We ran HSE06+D3(BJ) on rhombohedral Al3GaS6 (R3) (+0.8% equibiaxial strain in (0001)) and found that its computed direct gap Eg,dir is 3.063 eV.
We ran DFT (PBEsol) on hexagonal MoP (P-6m2) (-2% equibiaxial strain in (0001)) and found that its electronic density of states near the Fermi level (within about 0.2 eV) is 0.358 states/eV per atom, its average vF is 6.677 10⁵ m/s, its E_strained − E_unstrained is 14.44 meV per atom and its average in-plane stress (tensile positive) is -8.175 GPa.
We ran revPBE on monoclinic AgLiCO3 (Cc) and found that its average volume per atom is 12.5 A^3/atom.
When monoclinic CaCdMg2Te4 (Cm) is calculated with r2SCAN meta-GGA, the calculated density is 4.027 g/cc, the average nearest-neighbor distance ⟨dNN⟩ is 2.835 Å, the a-axis lattice constant is 17.36 Å, the lattice constant b is 4.684 Å, the lattice parameter c is 8.127 Å and the angle β between the conventional lattice vectors a and c is 117.4 °.
We ran HSE06@PBE on Pb6S3SeTe2 (P2/m) and found that its computed VBM–CBM gap is 0.53 eV.
We ran MACE-MPA-0 (machine-learned potential) on rhombohedral Al3MnO6 (R3) and found that its average volume per atom is 9.2 A^3/atom.
We ran DFT (PBEsol) on orthorhombic SnGe3Si2N8 (Imm2) (+1% equibiaxial strain in (001)) and found that its average volume per atom is 10.1 A^3/atom.
When orthorhombic Ti3ZrSi8 (C222) is calculated with DFT (PBEsol), the a-axis lattice constant is 4.841 Å, the lattice constant b is 8.626 Å, the lattice parameter c is 8.308 Å, the calculated density is 4.399 g/cc and the average nearest-neighbor distance ⟨dNN⟩ is 2.557 Å.
When Co2AgPd (P2/m) (spins alternating (100) planes) is calculated with DFT (PBEsol), the calculated density is 10.42 g/cc and the average nearest-neighbor distance ⟨dNN⟩ is 2.647 Å.
We ran PET-OMAD-S (machine-learned potential) on wurtzite ZnO (-2% uniaxial strain parallel to [0001]) and found that its average volume per atom is 11.7 A^3/atom. Measurements on unstrained ZnO (P63mc) find a volume of 11.90 Å³/atom (298 K, diffraction).
We ran DFT-LDA on orthorhombic SnGeS2 (Pmn21) (remark: doubtful: it includes the strain energy of another functional's geometry) and found that its ΔHf is -0.49 eV/atom.
When HoB2 (P6/mmm) (+1% biaxial strain in the (0001) plane) is calculated with r2SCAN meta-GGA, the average volume per atom is 12.0 A^3/atom. In experiments on unstrained HoB2 (P6/mmm), the volume is 11.85 Å³/atom (diffraction).
We ran rev-vdW-DF2 on ZrSnS3Se (P3m1) (+1.5% biaxial strain in the (0001) plane) and found that its computed direct gap Eg,dir is 1.160 eV.
When hexagonal NbMoHf2N4 (P-6m2) is calculated with r2SCAN meta-GGA, the calculated density is 11.46 g/cc, the average nearest-neighbor distance ⟨dNN⟩ is 2.209 Å, the a-axis lattice constant is 3.013 Å, the lattice parameter c is 11.10 Å and the average Mo-site bond length (6 nearest neighbors) is 2.190 Å.
We ran SevenNet-l3i5 (machine-learned potential) on orthorhombic BiAgF4 (Cmmm) and found that its shear modulus (VRH average) is 8.79 GPa and its aggregate Young's modulus Y (VRH) is 24.11 GPa.
When beta-Y2Si2O7 (C2/m) (-2% equibiaxial strain in (100)) is calculated with r2SCAN meta-GGA, the a-axis lattice constant is 6.970 Å, the lattice constant b is 8.814 Å, the lattice parameter c is 4.641 Å, the calculated density is 4.101 g/cc, the average nearest-neighbor distance ⟨dNN⟩ is 1.734 Å and the minimum first-shell coordination distance d_min of O is 1.615 Å. As measured, Y2Si2O7 (C2/m) has a = 6.873, b = 8.97, c = 4.718 Å (298 K, on the paper's own axes). As measured, unstrained Y2Si2O7 (β, C2/m) has a density of 4.02 g/cm³ (theoretical (X-ray) density).